Calculated properties

monoclinic NiCu4 (space group C2/m, #12), -0.5% biaxial strain parallel to (100) by MEAM (force field) -> V/N 12 Å³/atom
Mo2N (space group R-3m) by PBE+D3(BJ) -> V/N 12 Å³/atom; vs measured: Mo2N (I41/amd): volume 11.76 Å³/atom (diffraction)
awaruite (Ni3Fe) by PW91 -> bulk modulus B_0 196 GPa
orthorhombic Si15C (space group Amm2, #38) by GFN1-xTB (tight binding) -> V/N 20 Å³/atom
HfZrTaSe6, isolated sheet, +1.5% equibiaxial in-plane strain by PBEsol -> work function Φ 5.0 eV
monoclinic ordered Ge0.25Si0.75O2 (space group C2/m, #12), +0.5% biaxial strain parallel to (100) by rigid-ion Morse (force field) -> strain energy 0.806 meV per atom, average in-plane stress (σ_xx + σ_yy)/2 (tensile > 0) 2.975 GPa
BAlAsSb (space group R3m) by LDA -> electron band mass 0.33 m_0
trigonal ordered Ga0.5Al0.5As (space group P3m1, #156) by MACE-MPA-0 (machine-learned potential) -> energy per atom referenced to the Cm structure 0.24 meV per atom
L12 NbRu3 by PBEsol -> lattice parameter a 3.850 Å, mass per unit volume 11.53 g/cc, average nearest-neighbour interatomic distance 2.722 Å, minimum distance from Nb to its nearest neighbors 2.722 Å, largest Nb–ligand distance in the first coordination shell 2.722 Å
orthorhombic BiOBr (bismuth(III) oxybromide) (space group Pnma, #62) by r2SCAN -> softest optical mode frequency at q = 0 (negative if unstable) 32.44 cm^-1, mean electronic dielectric constant ε_∞ 5.745, static refractive index n(0) averaged over directions 2.397; vs measured: BiOBr (layered BiOBr, P4/nmm): refractive index 2.2 (nanostructure, at 1550 nm, in the basal plane, spectral ellipsometry)
monoclinic ordered TiGe0.5Si1.5 (space group C2, #5) by vdW-DF-cx -> average DOS within approximately ±0.2 eV of the Fermi level 0.361 states/eV per atom
MnPd2 (space group Pnma), +1% biaxial strain in the (001) plane by MACE-MPA-0 (machine-learned potential) -> strain energy 2.185 meV per atom, average in-plane stress (σ_xx + σ_yy)/2 (tensile > 0) 2.241 GPa